Ruddlesden-Popper K3Mn2F7: calculated and measured properties

Néel temperature
- expt.: 58.3 K
- calculated, r2SCAN+U: 56 K
- calculated, r2SCAN+U fit to orders, Monte Carlo: 56 K

Lattice constant a
- expt.: 4.19 Å (Sr3Ti2O7 type, X-ray powder diffraction)
- expt.: 4.187 Å (Sr3Ti2O7 type)
- expt.: 4.183 Å (Sr3Ti2O7 type, X-ray powder diffraction)
- calculated, PBE+U: 4.255 Å

Lattice constant c
- expt.: 21.66 Å (Sr3Ti2O7 type, X-ray powder diffraction)
- expt.: 21.586 Å (Sr3Ti2O7 type)
- expt.: 21.592 Å (Sr3Ti2O7 type, X-ray powder diffraction)
- calculated, PBE+U: 21.87 Å